At the N12 level, the (010) surface of Cd5 S1 Te4 (Cm, no. 8) (d_slab = 9.0 Å) shows a calculated band gap of 1.48 eV.
According to PET-OMat-S (machine-learned potential), Co3PdNi2 (P-6m2) has a stiffness matrix element C44 of 68.54 GPa, a ν (Hill average) of 0.299, a speed of sound (longitudinal, polycrystalline) of 5.529 km s⁻¹, an aggregate shear-wave velocity VS of 2.959 km s⁻¹ and a Debye characteristic temperature from elastic data of 433.2 K.
According to rSCAN, Ca3MgTi4O12 (Pm) (remark: doubtful: it includes the strain energy of another functional's geometry) has a mixing enthalpy with respect to Pnma CaTiO3 and Pnma MgTiO3 of 18.41 meV per atom.
According to DFT (r2SCAN), the (100) surface of Nb1 O4 Ru1 (P-421m, no. 113) (d_slab = 7.2 Å) has a workfunction of 6.26 eV.
According to hybrid DFT (HSE06), a neutral Ga vacancy (site 1 of 4) in Al1 Ga2 N3 (Pm, no. 6) (48-atom supercell) has a calculated largest Eg near the Fermi energy of 1.462 eV, a calculated ε(lowest unoccupied) − ε(highest occupied) of 0.870 eV, a net spin magnetization integrated over the cell of 3 Bohr magnetons and a maximum spin magnetic moment on a single atom of 0.625 Bohr magnetons. When Al1 Ga2 N3 (alloy, P63mc) is measured, the band gap is 4.09 eV (film, photoluminescence peak).
At the BLYP level, the (001) surface of aluminum oxide (P21/c, no. 14) (d_slab = 5.0 Å) (remark: doubtful: it includes the strain energy of another functional's geometry) shows a surface energy σ of 0.80 J/m2. Measurements on Al2O3 (phase not stated) find a mean surface energy of 0.905 J/m² (face).
According to DFT (PBEsol), the (101) surface of Ga1 Ge2 V5 (I4/mcm, no. 140) (d_slab = 10.6 Å) has a N(E) within ~0.2 eV of EF of 0.877 states/eV per atom.
According to optB86b-vdW, Co1 Cu2 Ni1 (P3m1, no. 156) (remark: doubtful: it includes the strain energy of another functional's geometry) has a heat of formation of 0.03 eV/atom.
According to hybrid DFT (HSE06), Ga3Al2P4Sb (Cm) has an average volume per atom of 21.9 Å³ per atom.
According to DFT (r2SCAN), a substitutional Mo impurity at the Ta site in K1 La1 Na1 O5 Ta1 (P4/nmm, no. 129) (sublattice concentration 1/4) has a net spin magnetization integrated over the cell of 1 Bohr magnetons.
At the DFT (r2SCAN) level, a substitutional In impurity at the Ca site (site 2 of 2) in two-layer pseudowollastonite (calcium metasilicate) (sublattice concentration 1/6) (remark: doubtful: two programs disagree under PBEsol) shows a maximum spin magnetic moment on a single atom of 0.230 Bohr magnetons.
According to DFT (r2SCAN), a neutral Rh vacancy in Cu1 Rh1 S4 Si1 (Imma, no. 74) (vs. pure elements, 56 atoms/cell) has a formation enthalpy of 4.15 eV.
According to r2SCAN+rVV10, a substitutional H impurity at the O site (site 7 of 7) in Mo2 O9 Zn3 (P21/m, no. 11) (sublattice concentration 1/18) (remark: doubtful: the result may have an error that comes from the set-up or the analysis) has a maximum spin magnetic moment on a single atom of 0.453 Bohr magnetons.
According to DFT (r2SCAN), S substituting for O (next to 1 Bi) in KBa2BiO5 (Immm) (1 in 20) has a substitution energy E_sub of 1.72 eV.
According to DFT (r2SCAN), Rh3 Sn4 (C2/m, no. 12) has a N(E) within ~0.2 eV of EF of 0.446 states/eV per atom.
According to DFT (PBEsol), a neutral As vacancy (site 2 of 4) in Al1 As4 Ga5 Sb2 (Pmm2, no. 25) (24-atom supercell) (remark: doubtful) has a net spin magnetization integrated over the cell of 0.318 Bohr magnetons and a maximum spin magnetic moment on a single atom of 0.033 Bohr magnetons.
At the rMS-RPBEl level, a substitutional Ge impurity at the As site in As1 Au1 N2 Ti4 (P-6m2, no. 187) (sublattice concentration 1/4) shows a N(E) within ~0.4 eV of EF of 0.527 states/eV per atom.
At the DFT-LDA level, the (0001) surface of Cr1 Ru3 (P63/mmc, no. 194) (d_slab = 6.3 Å) (remark: doubtful) shows a workfunction of 5.15 eV.
According to rSCAN, neutral antisite Ti on the Si sublattice in Ru1 Si1 Ti1 (Pnma, no. 62) (vs. pure elements, 24 atoms/cell) (remark: doubtful: it includes the strain energy of another functional's geometry) has a formation enthalpy of 2.11 eV.
According to DFT (r2SCAN), the (101) surface of Mg5Zn4Al4 (I4/m) (7.6 Å film) has a workfunction of 3.91 eV.
According to DFT (PBEsol), Fe9 Pd2 Pt1 (P-3m1, no. 164) has a N(E) within ~0.4 eV of EF of 1.187 states/eV per atom, a spin polarisation near the Fermi level of -38.28 % and a maximum spin magnetic moment on a single atom of 2.664 Bohr magnetons.
At the HSEsol level, NiAg5Cu6Sn4 (Pm) shows a N(E) within ~0.4 eV of EF of 0.242 states/eV per atom.
At the DFT (PBEsol) level, a neutral Pt vacancy (site 1 of 3) in Au1 La2 Pt4 Sn3 (P-4m2, no. 115) (vs. pure elements, 30 atoms/cell) shows a formation enthalpy of 0.73 eV.
At the DFT-LDA level, Cl1 I7 Rb4 (Amm2, no. 38) shows an average volume per atom of 42.3 Å³ per atom.